Simulation summary

hexagonal CdCaPH (space group P6_3mc, #186) / PBEsol+D3(BJ)-ATM / hole mass (harmonic mean over directions): 0.570 m_e / shear modulus (Hill average): 41.34 GPa / Young's modulus (Hill average): 101.3 GPa / elastic constant C11: 124.9 GPa / elastic constant C12: 40.50 GPa
rhombohedral Y2GeS (space group R-3m, #166) / TPSS / density of states within about 0.4 eV of the Fermi level: 0.294 states/eV per atom
trigonal IrCsSe2 (space group P-3m1, #164) / hybrid DFT (HSE06) (remark: without LO-TO splitting) / top optical phonon: 224 cm-1
rhombohedral ordered AlAs0.5Sb0.5 (space group R-3m, #166) / DFT-PBEsol / lattice constant a: 3.778 Å / lattice constant c: 19.95 Å / density: 5.065 g/cm³ / mean distance to the nearest neighbour: 2.685 Å
trigonal Mo2Ti3Si3C8 (space group P3m1, #156) / DFT (r2SCAN) / energy of formation: -0.04 eV/atom
orthorhombic GaAlCaSe4 (space group Ama2, #40) / MACE-MPA-0 (machine-learned potential) / bulk modulus: 35 GPa
tetragonal HgIn2LaSi (space group I4mm, #107) / r²SCAN+SOC / density of states within about 0.2 eV of the Fermi level: 0.431 states/eV per atom
orthorhombic B2NP (space group Pmn2_1, #31), at 9 GPa / PBE0 / calculated band gap: 1.82 eV
tetragonal MoZrN (space group P4/nmm, #129) / MACE-MPA-0 (machine-learned potential) / volume: 13.6 Å³/atom
rhombohedral ordered Ge0.6Si0.4 (space group R-3m, #166) / DFT (LDA) / volume: 20.8 Å³/atom
vacancy-ordered double perovskite ZrCs2Br6 / hybrid DFT (HSE06) / calculated band gap: 4.03 eV; vs measured: ZrCs2Br6 (Fm-3m): optical gap = 3.76 eV (nanostructure, UV-visible absorption onset)
RbAgTl2BrCl3 (space group Pm), on the lattice of RbKTl2BrCl3 / DFT-PBEsol / lowest optical phonon at the zone centre (negative if imaginary): 18.89 cm⁻¹ / mean electronic relative permittivity: 3.662 / long-wavelength refractive index (mean over directions): 1.914
rhombohedral BiNa2KBr6 (space group R3, #146), +0.8% biaxial strain in the (0001) plane / MACE-MPA-0 (machine-learned potential) / energy relative to the unstrained cell: 0.318 meV/atom / mean in-plane stress, positive in tension: 0.180 GPa
monoclinic AlGaZnS2O2 (space group C2, #5) / r²SCAN+D3(BJ) / mean electron mass: 0.31 m_e
tetragonal ordered InP0.8As0.2 (space group I-4, #82) / DFT (r2SCAN) / energy of formation: -0.38 eV/atom
LaAu2Sn2 (space group I4/mmm) / MS0 / density of states within about 0.2 eV of the Fermi level: 0.322 states/eV per atom
1T-VSe2, +0.8% biaxial strain in the (0001) plane / SCAN / density of states within about 0.2 eV of the Fermi level: 0.521 states/eV per atom / mean Fermi velocity: 1.847 10⁵ m/s / spin polarisation near the Fermi level: 84.57 % / largest spin moment on one atom: 1.363 μB
rhombohedral TiNBr (space group R-3m, #166) / optB88-vdW (remark: without LO-TO splitting) / top optical phonon: 616 cm-1
HfTiZnCu (space group P4mm) / PET-OMat-S (machine-learned potential) / elastic constant C44: 76.10 GPa / Poisson's ratio (Hill average): 0.336 / longitudinal speed of sound in a polycrystal: 4.267 km/s / transverse speed of sound in a polycrystal: 2.121 km/s / elastic Debye temperature: 279.0 K
tetragonal ordered W0.5Mo0.5Pt2 (space group P4/mmm, #123), +1.6% uniaxial strain along [001] / OFR2 / calculated band gap: 0.00 eV
rhombohedral B5N2As3 (space group R3m, #160) / DFT (r2SCAN) / lowest optical phonon at the zone centre (negative if imaginary): 94.53 cm⁻¹
Au7Si (space group Fm-3m) / hybrid DFT (HSE06) / density of states within about 0.2 eV of the Fermi level: 0.270 states/eV per atom
orthorhombic RuTi3 (space group Immm, #71) / DFT-PBEsol / Poisson's ratio (Hill average): 0.289 / longitudinal speed of sound in a polycrystal: 6.264 km/s / transverse speed of sound in a polycrystal: 3.411 km/s / elastic Debye temperature: 457.1 K
tetragonal BaSe2S (space group P-42_1m, #113), -3% uniaxial strain along [100] / hybrid DFT (HSE06) / lowest optical phonon at the zone centre (negative if imaginary): 61.30 cm⁻¹